| Crystal | Symmetry | Case | Theory | Result | expt. |
|---|---|---|---|---|---|
| MgVO3 | Cmcm | - | MACE-MPA-0 (machine-learned potential) | shear modulus (Hill average) 33.30 GPa; Young's modulus (Hill average) 90.09 GPa; Poisson's ratio (Hill average) 0.352; longitudinal speed of sound in a polycrystal 7.222 km/s; transverse speed of sound in a polycrystal 3.447 km/s; elastic Debye temperature 472.2 K | - |
| TiMnS4 | P21/c | - | DFT-LDA | calculated band gap 0.00 eV | - |
| monoclinic SnPbSSe | Pm | uniaxial strain ε = -1.5% along [010] | rev-vdW-DF2 | longest distance from Sn to its first shell of neighbours 2.799 Å | - |
| rhombohedral PbSiGe2 | R3m | uniaxial strain ε = -1% along [1-100] | LAK | calculated band gap 0.00 eV | - |
| CuAu-ordered Ga2AsSb | - | - | PET-OMat-S (machine-learned potential) | shear modulus (Hill average) 32.82 GPa; Young's modulus (Hill average) 81.18 GPa; elastic constant C11 100.5 GPa; elastic constant C12 18.36 GPa; elastic constant C13 35.93 GPa; elastic constant C33 80.89 GPa | - |
| monoclinic Zn2AsBr | P2 | under biaxial strain of -0.8% in the (001) plane | PBE+D3(BJ) | lattice constant a 6.988 Å; lattice constant b 4.076 Å; lattice constant c 9.440 Å; density 5.291 g/cm³; mean distance to the nearest neighbour 2.416 Å; shortest distance from As to its first shell of neighbours 2.370 Å | - |
| HgTe | P63mc | - | Stillinger-Weber (force field) | volume 33.7 Å³/atom | HgTe (F-43m): volume = 33.70 Å³/atom (diffraction) |
| hexagonal Ti | P6/mmm | - | PET-OMAD-S (machine-learned potential) | volume 16.5 Å³/atom | Ti (P63/mmc): volume = 17.66 Å³/atom (diffraction) |